Computed values

[r2SCAN+U] gillespite-type CrSrSi4O10, T = 300 K: median lifetime (heat carriers along the best direction) = 0.91 ps
[G0W0 and the Wannier-Mott model, for the lowest exciton, which may be dark or indirect] gamma-copper monoiodide, after r2SCAN+rVV10 structural relaxation (remark: with the binding by the Wannier–Mott model): calculated optical gap = 2.92 eV; vs experiment: band gap 2.95 eV
[r2SCAN with HSE06 band edges] Ta2O5 (Cm), Nb on Ta's site, site 2a at 0.48 0 0.45, in the growth that favours it most (remark: further charges may be stable): formation energy with Fermi level in mid gap = 1.89 eV
[r2SCAN with HSE06 band edges] monoclinic Ti2Pt2SnSi (titanium platinum tin silicide) (Pm), nitrogen-for-silicon substitution, on the 1a site, fractional coordinates 0.25, 0, 0.24: transition level above valence band (-2/-3) = 0.95 eV, transition level below conduction band (-2/-3) = 0.48 eV
[G₀W₀@r2SCAN] γ-copper monobromide, r2SCAN-optimized structure: calculated least direct gap = 2.45 eV; vs experiment: band gap 3.0 eV
[r2SCAN] triclinic Pr2SiO4CN2 (P-1): electron polaron mass = 3.4 m_e
[r2SCAN + spin-orbit coupling] tetragonal Ni2FeSi (nickel iron silicide) (P4/mmm): magnetic anisotropy constant = 1.49 MJ/m³, magnetic anisotropy energy = 0.40 meV per magnetic atom
[r2SCAN + spin-orbit coupling] hexagonal WSe2 (tungsten(IV) selenide) (P-6m2) (remark: The undoped crystal's own electrons and holes change the coefficient by 10 μV/K or more up to 10¹⁸ per cm³ at 900 K, and the second set's often at heavier doping and lower temperature too. Those values hang on the gap, and on giving electrons and holes the same relaxation time. r2SCAN usually makes a gap too narrow. HSE06 gives these bands a gap of 1.46 eV): undoped Seebeck coefficient (c, 600 K) = -709 μV/K, undoped Seebeck coefficient (c, 900 K) = -500 μV/K